fluorite-type copper dialuminide (space group Fm3̄m, No. 225) by BEEF-vdW => atomic volume 16 Å³ per atom; vs experiment: CuAl2 (I4/mcm): volume 14.96 Å³/atom (diffraction)
Hf2Ti2In (space group Pmmm), 1 + 1 superlattice by PET-OMat-S (machine-learned potential) => atomic volume 20 Å³ per atom